Within HSE06, KAgC2 (P4/mmm) is found to have a calculated smallest direct band-gap energy Eg,dir of 3.58 eV.
Within r²SCANh, trigonal NaLiMgSe₂ (P3m1, no. 156) is found to have an average volume per atom of 22.2 Å³/atom.
Within r2SCAN, orthorhombic SrIrGa (Imma, no. 74) (no spin) is found to have an average volume per atom of 19.8 Å³/atom.
Within r²SCAN0, cubic RbBeF₃ (Pm3̄m, no. 221) is found to have a total magnetic moment per atom of 0.00 μB/atom.
Within G₀W₀@r²SCAN, rhombohedral KInSe₂ (R3̄m, no. 166) (start: r²SCAN) is found to have a minimum direct band gap Eg (G0W0 on r2SCAN) of 2.54 eV and an energy of the minimum direct gap above Eg in r²SCAN-based G₀W₀ of 0.18 eV. In experiments on KInSe2 (C2/c), the band gap is 2.71 eV (film, UV/visible spectroscopy).
Within r²SCAN+U, tetragonal K₂CoGeO₄ (I4̄, no. 82) is found to have a mass per unit volume of 3.75 g cm⁻³ and a formation energy with respect to competing phases of -34 meV atom⁻¹.
trigonal Lu₂CI₂ (P3m1, no. 156) was studied in r²SCAN+rVV10, where its enthalpy of formation equals -1.11 eV/atom.
monoclinic Pd₅Br₂Cl₈ (C2/m, no. 12) was studied in r²SCAN+rVV10, where its calculated energy band gap equals 0.75 eV.